DFT results

We ran r2SCAN+rVV10 on rhombohedral LiNi2IO6 (R3) and found that its calculated VBM–CBM gap is 1.79 eV.

When delafossite CuInO2 (R-3m) (-1.5% uniaxial strain along [11-20]) is calculated with HSE (remark: without LO-TO splitting), the ω_max(Γ) is 678 cm^-1. Experimentally, unstrained CuInO2 (3-layer polytype, R-3m) has a highest zone-centre phonon of 678 cm⁻¹ (powder, Raman).